DFT results

PBEsol predicts that LaMn₂GeSi (space group I4mm) (remark: without LO-TO splitting) has a top zone-centre optical mode of 380 1/cm. r2SCAN predicts that Hg₂SeTe (space group P3m1) (on the lattice of Cd2SeTe) (remark: without LO-TO splitting) has a top zone-centre optical mode of 173 1/cm. PBEsol predicts that Pd₂NiSn₄ (space group R3̄m) (remark: without LO-TO splitting) has a top zone-centre optical mode of 245 1/cm. r2SCAN predicts that BaSrBi₂S₅ (space group Cm) (+2.4% shear strain between [100] and [010]) (remark: without LO-TO splitting) has a top zone-centre optical mode of 277 1/cm. PBEsol+D3 gives InAl₂As₂Sb (space group P3m1) (remark: without LO-TO splitting) a top zone-centre optical mode of 367 1/cm. HISS+SOC predicts that Rb2TlI3 (space group Immm) (-1.5% biaxial strain in the (001) plane) (remark: without LO-TO splitting) has a top zone-centre optical mode of 95 1/cm. PBEsol predicts that ZrMoTi₂Si₄ (space group Pm) (remark: without LO-TO splitting) has a top zone-centre optical mode of 451 1/cm. PBEsol predicts that AgGaSe₂ (space group P4̄m2) (remark: without LO-TO splitting) has a top zone-centre optical mode of 259 1/cm. Experimentally, AgGaSe2 (I-42d) has a highest zone-centre phonon of 252.1 cm⁻¹ (polarised infrared spectroscopy). PBEsol gives ZnCd3Te4 (space group R3m) (remark: without LO-TO splitting) a top zone-centre optical mode of 182 1/cm. PET-MAD-S 1.6 (machine-learned potential) predicts that SrAg₂GaSn (space group Imm2) (remark: without LO-TO splitting) has a top zone-centre optical mode of 199 1/cm. r2SCAN gives MgGa2O3Se (space group P1) (remark: without LO-TO splitting) a top zone-centre optical mode of 674 1/cm. PET-OMAD-S (machine-learned potential) predicts that BaPbW₂O₈ (space group I4̄m2) (remark: without LO-TO splitting) has a top zone-centre optical mode of 941 1/cm.